{"compound": "tetragonal Sc3Ru2Co", "space_group": "P4/mmm", "method": "PBEsol", "unit-cell edge length a [angstrom]": 3.142, "lattice parameter c [angstrom]": 9.386, "density [g/cm^3]": 7.098, "⟨dNN⟩ [angstrom]": 2.710, "average distance d_avg from Co to the 8 nearest atoms [angstrom]": 2.698}
{"compound": "rock-salt zinc oxide", "space_group": "Fm-3m", "method": "vdW-DF", "mean atomic volume [A^3/atom]": 10.5, "measured": "ZnO (P63mc): volume 11.90 Å³/atom (293 K, diffraction)"}
{"compound": "tetragonal La2Rh2B2CN", "space_group": "P4mm", "system": "periodic 1/1 multilayer", "method": "PBEsol+DMFT", "largest persistent d-electron local moment in the paramagnet [Bohr magnetons]": 0.059, "maximum equal-time d-shell moment [Bohr magnetons]": 1.219, "quasiparticle mass enhancement 1/Z": 1.043}
{"compound": "Pd3S", "space_group": "Cmcm", "method": "TASK", "N(E) within ~0.4 eV of EF [states/eV per atom]": 0.471}
{"compound": "trigonal Nb2C (diniobium carbide)", "space_group": "P-3m1", "method": "PET-OMat-S (machine-learned potential)", "mean atomic volume [A^3/atom]": 14.3}
{"compound": "rhombohedral RbCN", "space_group": "R3m", "method": "PBEsol", "E_onset (α = 10 μm⁻¹) [eV]": 5.759, "reflectivity R(λ = 589 nm) [%]": 6.565, "refractive index at 589 nm": 1.689, "imaginary refractive index (589 nm)": 0.000, "refractive index at 193 nm": 2.212, "imaginary refractive index (193 nm)": 0.310}
{"compound": "tetragonal CsBaSb", "space_group": "P4/nmm", "method": "HSE06", "average electron effective mass [m_0]": 0.27}
{"compound": "BaLi2O2", "space_group": "I41/amd", "method": "rigid-ion Morse (force field)", "mean atomic volume [A^3/atom]": 16.3}
{"compound": "orthorhombic PbO (lead(II) oxide)", "space_group": "Pmn2_1", "method": "rev-vdW-DF2", "remark": "doubtful", "average electron effective mass [m_0]": 0.29}
{"compound": "tetragonal Zr4CoRh", "space_group": "P4/nmm", "system": "periodic 2/2 multilayer", "method": "r²SCAN", "N(E) within ~0.4 eV of EF [states/eV per atom]": 0.820, "spin polarization P close to the Fermi level [%]": -2.02, "maximum local spin moment [Bohr magnetons]": 1.572}
{"compound": "Ca2In2S5", "system": "sheet, two layers, parallel, S over In", "method": "rVV10", "theoretical min. direct gap [eV]": 0.565}
{"compound": "orthorhombic CsLaCdS3", "space_group": "Cmcm", "method": "PET-OMat-S (machine-learned potential)", "mean atomic volume [A^3/atom]": 32.2}
{"compound": "Sc6HfZr", "space_group": "Pm", "system": "1 + 1 superlattice", "method": "PBEsol", "E_form [eV atom⁻¹]": 0.00}
{"compound": "tetragonal HfPd2Cu", "space_group": "P4/mmm", "method": "TM", "E_form [eV atom⁻¹]": -0.47}
{"compound": "BeHgSiGeAs4", "space_group": "I-4", "system": "3 + 3 superlattice", "method": "r²SCAN", "mean atomic volume [A^3/atom]": 21.9}
{"compound": "tetragonal Zr3Au2In", "space_group": "P4/mmm", "method": "PBEsol", "mean atomic volume [A^3/atom]": 19.7}
{"compound": "MgMnSe2", "space_group": "P4/nmm", "system": "4 + 4 superlattice", "method": "r²SCAN", "remark": "not the ground state", "mean atomic volume [A^3/atom]": 20.4}
{"compound": "PtWSe4", "space_group": "R-3m", "system": "1 + 1 superlattice", "method": "r2SCAN+rVV10", "mean atomic volume [A^3/atom]": 22.1}
{"compound": "tetragonal NbGa", "space_group": "I4_1/amd", "method": "r²SCAN", "N(E) within ~0.4 eV of EF [states/eV per atom]": 0.320}
{"compound": "PtIn2", "space_group": "Fm-3m", "method": "HSE06", "bulk elastic modulus [GPa]": 105}
{"compound": "trigonal AgAuIn4", "space_group": "P-3m1", "system": "periodic 4/4 multilayer", "method": "r2SCAN+SOC", "theoretical band gap [eV]": 0.00}
{"compound": "cubic Cr2P (dichromium phosphide)", "space_group": "Fm-3m", "method": "PET-OMat-S (machine-learned potential)", "E_form [eV atom⁻¹]": -0.13}
{"compound": "rhombohedral K2TaNbO6", "space_group": "R3m", "system": "periodic 2/2 multilayer", "method": "r²SCAN", "remark": "doubtful", "orientationally averaged effective hole mass (harmonic average) [m_0]": 1.496}
{"compound": "monoclinic CaCdP", "space_group": "C2/m", "method": "PBEsol", "longitudinal sound velocity vl (polycrystalline) [km/s]": 4.702, "speed of sound (shear waves, polycrystal) [km/s]": 2.608, "θD from elastic constants [K]": 302.5}
{"compound": "hexagonal WNbS4", "space_group": "P-6m2", "method": "r2SCAN+D3(BJ)", "E_form [eV atom⁻¹]": -1.11}
{"compound": "orthorhombic Ag3Au3Sn2", "space_group": "Pmm2", "system": "periodic 1/1 multilayer", "method": "WC", "N(E) within ~0.4 eV of EF [states/eV per atom]": 0.285}
{"compound": "orthorhombic YNi2SiGe", "space_group": "Pma2", "system": "periodic 2/2 multilayer", "method": "HSE06", "mean atomic volume [A^3/atom]": 15.2}
{"compound": "rhombohedral La2AlFeO6", "space_group": "R-3m", "system": "periodic 2/2 multilayer", "method": "HSE06", "net magnetic moment μ [μB per atom]": 0.50}
{"compound": "Li3AgH4Se2S2", "space_group": "P1", "system": "1 + 1 superlattice", "method": "rSCAN", "average electron effective mass [m_0]": 0.41}
{"compound": "orthorhombic NiRuAl3", "space_group": "Cmmm", "system": "periodic 1/1 multilayer", "method": "BEEF-vdW", "E_form [eV atom⁻¹]": -0.58}
{"compound": "wurtzite germanium carbide", "method": "GW (G0W0@r2SCAN)", "theoretical band gap [eV]": 3.32}
{"compound": "Sc4Ag2MgCu", "space_group": "C2/m", "system": "2 + 2 superlattice", "method": "rMS-RPBEl", "theoretical band gap [eV]": 0.00}